ordered Al0.5In0.5Sc in Pmmm by HSE12s -> minimum optical phonon frequency ω_min at the Γ point (imaginary modes negative) 131.9 cm^-1
Mg2O6TiZr in C2/m by DFT (PBEsol) -> minimum optical phonon frequency ω_min at the Γ point (imaginary modes negative) -124.5 cm^-1, average electronic part of the relative permittivity 5.310, n_∞ (orientational average) 2.304
MgPb2Se4Sn in P2/m, +2.25% [010] uniaxial strain by SG4 -> minimum optical phonon frequency ω_min at the Γ point (imaginary modes negative) 36.45 cm^-1
HfCr5Ga2 in P-4m2 by PET-OMat-S (machine-learned potential) -> minimum optical phonon frequency ω_min at the Γ point (imaginary modes negative) 112.9 cm^-1
AlGaIn2Te4 in I-42m by PET-MAD-S 1.6 (machine-learned potential) -> minimum optical phonon frequency ω_min at the Γ point (imaginary modes negative) -35.27 cm^-1
AgH3Pd in P6_3/mmc by DFT (r2SCAN) -> minimum optical phonon frequency ω_min at the Γ point (imaginary modes negative) -491.8 cm^-1
Li7O6Ta in R3, -2.4% [0001] uniaxial strain by DFT (PBEsol) -> minimum optical phonon frequency ω_min at the Γ point (imaginary modes negative) 176.3 cm^-1, average electronic part of the relative permittivity 3.484, n_∞ (orientational average) 1.867, refractive index difference n_e − n_o 0.023
In2Se4Zn in P-42m, under biaxial strain of +1% in the (001) plane by DFT (PBEsol) -> minimum optical phonon frequency ω_min at the Γ point (imaginary modes negative) 53.71 cm^-1
Au2In2MgSr in P-3m1 by DFT (PBEsol) -> minimum optical phonon frequency ω_min at the Γ point (imaginary modes negative) 44.79 cm^-1
thortveitite (Sc2Si2O7) in C2/m by DFT (r2SCAN) -> minimum optical phonon frequency ω_min at the Γ point (imaginary modes negative) 141.6 cm^-1, mean κ_lat (T = 300 K) 11.12 W m-1 K-1, Tr(κ_L)/3 at room temperature with zero isotopic mass variance 11.13 W m-1 K-1 [experiment: thermal conductivity = 9.3 W/(m K) (polycrystal, 295 K, steady-state thermoreflectance)]
SiC in P42/mnm by rev-vdW-DF2 -> minimum optical phonon frequency ω_min at the Γ point (imaginary modes negative) 139.9 cm^-1
In2SSc2Se5 in Cm by rVV10 -> minimum optical phonon frequency ω_min at the Γ point (imaginary modes negative) 29.95 cm^-1
Co3TaTi4 in P4/mmm, under uniaxial strain of +1.6% in the [110] direction, other dimensions fixed by DFT (PBEsol) -> minimum optical phonon frequency ω_min at the Γ point (imaginary modes negative) 64.31 cm^-1
MgO4Se in I-4, under biaxial strain of -1.5% in the (001) plane by DFT (PBEsol) -> minimum optical phonon frequency ω_min at the Γ point (imaginary modes negative) 94.77 cm^-1, average electronic part of the relative permittivity 2.215, n_∞ (orientational average) 1.488, refractive index difference n_e − n_o 0.011
BeN2OSr3 in P4/mmm by DFT (r2SCAN) -> minimum optical phonon frequency ω_min at the Γ point (imaginary modes negative) 81.17 cm^-1
Sr2SbCl in R-3m by BEEF-vdW -> minimum optical phonon frequency ω_min at the Γ point (imaginary modes negative) 55.84 cm^-1